Q: What does r²SCAN give for the magnesium calcium oxide MgCa<sub>3</sub>O<sub>4</sub> [P-43m, No. 215]?
A: The lowest optical phonon frequency at Γ (imaginary shown as negative) is 163.8 cm-1.

Q: What does GGA-PBEsol give for ordered Sr<sub>0.25</sub>Ca<sub>0.75</sub>S [P4/mmm, No. 123] (+1.5% axial strain along [110] at fixed cross-section) (remark: without LO-TO splitting)?
A: The highest-frequency Γ mode without LO–TO splitting is 286 cm-1.

Task: estimate the DFT-LDA result for Ga<sub>2</sub>Al<sub>3</sub>PSb<sub>4</sub> [R3m, No. 160].
Answer: average volume per atom 27 Å³/atom

Task: estimate the SevenNet-l3i5 (machine-learned potential) result for the scandium nickel silicide Sc<sub>2</sub>Ni<sub>2</sub>Si [Immm, No. 71].
Answer: E<sub>form</sub> -0.7 eV per atom

Q: What does PET-OMAD-S (machine-learned potential) give for GaAl<sub>3</sub>PAs<sub>3</sub> [Cm, No. 8] (-1.5% (010) biaxial strain)?
A: The energy relative to the unstrained structure is 4.471 meV atom⁻¹ and the mean biaxial stress (tension positive) is -2.156 GPa.

As measured, ZnCN2 (I-42d) has a volume of 13.16 Å³/atom (293 K, diffraction).
Q: What does SCAN+rVV10 give for zinc carbodiimide [R-3m, No. 166]?
A: The average volume per atom is 10 Å³/atom.

Q: What does MEAM (force field) give for 3C-aluminium nitride (+1.5% (001) biaxial strain)?
A: The energy relative to the unstrained structure is 2.448 meV atom⁻¹ and the mean biaxial stress (tension positive) is 2.379 GPa.

Q: What does PET-OMAD-S (machine-learned potential) give for Na<sub>3</sub>In<sub>3</sub>Se<sub>2</sub>S<sub>4</sub> [C2/m, No. 12]?
A: The incompressibility is 45 GPa.

Task: estimate the r²SCAN result for iron monosulfide [P4/nmm, No. 129] (-1% [100] uniaxial strain).
Answer: density of electronic states g(E) within roughly 0.2 eV on either side of the Fermi level 0.452 states/eV per atom and mean Fermi velocity ⟨v<sub>F</sub>⟩ 3.544 10⁵ m/s

Task: estimate the optB88-vdW result for In<sub>3</sub>Al<sub>3</sub>As<sub>2</sub>N<sub>3</sub>Sb [Cm, No. 8] (remark: doubtful: it includes the strain energy of another functional's geometry).
Answer: E<sub>form</sub> -0.3 eV per atom

Task: estimate the rMS-RPBEl result for ordered Ba<sub>0.5</sub>Sr<sub>0.25</sub>Ca<sub>0.25</sub> [F-43m, No. 216].
Answer: calculated electronic band gap 0.0 eV

Q: What does DFT-LDA give for scandium sesquiselenide [Immm, No. 71]?
A: The E<sub>form</sub> is -1.8 eV per atom.

Task: estimate the r²SCAN result for intermetallic LiCu<sub>3</sub> [Pm-3m, No. 221] (applied [110]–[001] shear of +3.6%) (remark: without LO-TO splitting).
Answer: highest-frequency Γ mode without LO–TO splitting 445 cm-1

Task: estimate the HSE result for ordered Ba<sub>0.5</sub>Ca<sub>0.5</sub>S [R-3m, No. 166] (-0.8% (0001) biaxial strain).
Answer: average volume per atom 27 Å³/atom

Q: What does r²SCAN give for InGa<sub>6</sub>As<sub>5</sub>Sb<sub>2</sub> [Imm2, No. 44] (at p = 4.5 GPa)?
A: The a is 4.058 Å, the b-axis lattice constant is 4.067 Å, the unit-cell edge length c is 40.21 Å, the volumetric mass density is 5.761 g/cm3, the ⟨d<sub>NN</sub>⟩ is 2.469 Å and the shortest Ga nearest-neighbour distance is 2.428 Å.

Q: What does DFT-LDA give for Y6Pd2Li3Ag [I4mm] (remark: doubtful: it includes the strain energy of another functional's geometry)?
A: The mixing energy relative to Y<sub>3</sub>PdAg<sub>2</sub> and Y<sub>3</sub>PdLi<sub>2</sub> in the P4/mmm structure is -14.16 meV atom⁻¹.

Task: estimate the GGA-PBEsol result for intermetallic Ti<sub>3</sub>Mg<sub>2</sub> [R-3m, No. 166] (-1.6% (0001) biaxial strain).
Answer: magnetic moment 0.4 μ_B/atom

Q: What does PET-MAD-S 1.6 (machine-learned potential) give for the magnesium silver phosphide MgAgP [P4/nmm, No. 129]?
A: The lowest optical phonon frequency at Γ (imaginary shown as negative) is 40.67 cm-1.

Q: What does vdW-DF-C09 give for Ca5VO6 [C2/m] (+2% uniaxial strain along [010]) (remark: not the ground state)?
A: The maximum local spin moment is 2.520 μ_B.

Task: estimate the PET-OMAD-S (machine-learned potential) result for Ge5SSeTe3 [Cm] (-2% biaxial strain in the (001) plane).
Answer: energy relative to the unstrained structure 3.620 meV atom⁻¹ and mean biaxial stress (tension positive) -1.163 GPa

Task: estimate the HSE result for Ag3BiTe4 [I-42m] (remark: without LO-TO splitting).
Answer: highest-frequency Γ mode without LO–TO splitting 148 cm-1

Task: estimate the PET-OMat-S (machine-learned potential) result for the scandium bismuth oxide ScBiO<sub>4</sub> [C2/c, No. 15].
Answer: average volume per atom 12 Å³/atom

Task: estimate the HSE result for the rubidium scandium telluride RbScTe<sub>2</sub> [R-3m, No. 166].
Answer: calculated electronic band gap 1.6 eV

Q: What does HSE give for intermetallic Au<sub>2</sub>TiAl [Fm-3m, No. 225]?
A: The average volume per atom is 16 Å³/atom.